## 6H-zinc sulfide
GGA-PBEsol results
calculated min. direct gap: 2.109 eV
expt.: band gap = 3.84 eV (6H)

## Pb2SnS2Te (P3m1)
LC-ωPBE results
calculated min. direct gap: 4.255 eV

## C3H9ClSn (P21/m)
r2SCANh results
calculated min. direct gap: 5.919 eV

## C18H18Br2N2O2 (P-1, #2), P = 1 GPa
sX-LDA results
calculated min. direct gap: 3.951 eV
orientationally averaged effective hole mass (harmonic average): 2.858 m0

## HgMgCd4Se4Te2 (Pmm2, #25), P = 6 GPa
HSE results
calculated min. direct gap: 1.380 eV

## monoclinic strontium aluminate, (100) plane strained biaxially by -0.5%
r²SCAN results
calculated min. direct gap: 5.018 eV
expt.: unstrained SrAl2O4 (P21): optical gap = 6.5 eV (onset of fundamental absorption in VUV spectra)

## moganite (silica)
GGA-PBEsol results
calculated min. direct gap: 5.875 eV
expt.: SiO2 (P42/mnm): optical gap = 8.75 eV (single crystal, 290 K, optical absorption threshold)

## lanthanum tantalate (Cmc2_1, #36), shear strain of +2.25% between the [001] and [100] directions
GGA-PBEsol results
calculated min. direct gap: 3.390 eV

## monoclinic bismuth oxide, +4.5% biaxial strain in (001), no Poisson relaxation
r²SCAN results
calculated min. direct gap: 3.017 eV
expt.: unstrained Bi2O3 (β, tetragonal, P-421c): band gap = 2.58 eV

## P2S2Se (R-3m)
rev-vdW-DF2 results
calculated min. direct gap: 0.515 eV

## silicon carbide (P3m1, #156), shear strain of +2.25% between the [11-20] and [0001] directions
r²SCAN results
calculated min. direct gap: 3.223 eV
expt.: unstrained SiC (3C, F-43m): smallest direct gap = 6.0 eV (298 K)

## chalcopyrite ZnGeAs2 (I-42d), +3% biaxial strain in the (100) plane
HSE results
calculated min. direct gap: 0.628 eV
strain energy per atom: 13.44 meV/atom
average in-plane stress (tensile positive): 3.111 GPa
expt.: unstrained ZnGeAs2 (chalcopyrite, I-42d): band gap = 1.15 eV (at Γ)

## gurimite (barium orthovanadate), (0001) plane strained biaxially by -1%
GW (G₀W₀@r2SCAN) results
calculated min. direct gap: 6.489 eV
expt.: unstrained Ba3V2O8 (rhombohedral, R-3m): optical gap = 4.0 eV (fundamental absorption boundary, optical absorption)

## AgNCO (Cmcm), at 2 GPa
HSE06+D3 results
remark: doubtful: it relaxed to a cell whose proportions differ from the given one's by over 8%
calculated min. direct gap: 3.546 eV

## SnMg4Se5 (R-3m, #166), shear strain of +2.25% between the [0001] and [11-20] directions
HSE results
calculated min. direct gap: 1.993 eV
orientationally averaged effective hole mass (harmonic average): 0.594 m0

## GaAlLi2Se4 (I-4, #82)
r2SCAN0 results
calculated min. direct gap: 4.574 eV
median energy of optical excitations: 7.945 eV

## BiCuBaS3 (P2_1/m, #11)
GW (G₀W₀@r2SCAN) results
calculated min. direct gap: 1.511 eV

## MgHg3CdSe5 (Imm2, #44), P = 4.5 GPa
HSE results
calculated min. direct gap: 0.947 eV
median energy of optical excitations: 5.245 eV

## vacancy-ordered double perovskite cesium tellurium bromide, under uniaxial strain of +1.5% in the [001] direction, other dimensions fixed
MGGAC results
calculated min. direct gap: 2.910 eV

## Al2B4As3PSb2 (Cm, #8), [010] axis strained uniaxially by +3%
r²SCAN results
calculated min. direct gap: 0.472 eV

## TaGaPb4O8 (Cmmm, #65), P = 2 GPa
HSE results
calculated min. direct gap: 2.683 eV

## PbSiOSe2 (P212121)
GGA-PBEsol results
calculated min. direct gap: 1.717 eV

## Ga2SeS (P-6m2)
PBE0@PBE results
calculated min. direct gap: 2.724 eV

## Pt3ZrS8 (P-3m1, #164), in the unit cell of TiPt3S8
r2SCAN+rVV10 results
calculated min. direct gap: 1.049 eV

## C5Cl3MnO5Sn (P2_1/c, #14), (001) plane strained biaxially by -2%
LDA results
calculated min. direct gap: 3.378 eV

## alpha-GeSe (Pnma), -3% biaxial strain in the (001) plane
PBEsol0 results
calculated min. direct gap: 2.105 eV
expt.: unstrained GeSe (orthorhombic layered, Pnma): smallest direct gap = 1.21 eV (300 K, photoreflectance)

## CuPS2 (R3m, #160), in the unit cell of CuAsS2
LDA results
calculated min. direct gap: 0.507 eV

## HfLaNO2 (Pmma, #51), P = 2.5 GPa
mBJ results
calculated min. direct gap: 1.925 eV
expt.: HfLaNO2 (Pnma) at ambient pressure: band gap = 3.35 eV

## C7BrF4N (Pna2_1, #33), P = 3 GPa
TASK results
calculated min. direct gap: 3.644 eV

## Na2H11PO8 (Pmn2_1, #31), [100] axis strained uniaxially by +3%
PBEsol+D3(BJ) results
calculated min. direct gap: 5.446 eV

## Ca2B2SiO7 (P-42_1m, #113)
DD-r2SCANH results
calculated min. direct gap: 9.583 eV

## AuC2N3 (Cmcm)
rVV10 results
calculated min. direct gap: 2.182 eV